Simulation summary

At the DFT-PBE level, purple plague (AuAl2) in Fm-3m shows a volume of 18.5 A^3/atom. As measured, it has a volume of 18.00 Å³/atom (diffraction).
At the DFT (LDA) level, antifluorite Mg<sub>2</sub>Sn shows a volume of 24.6 A^3/atom. In the lab, it shows a volume of 25.73 Å³/atom (diffraction).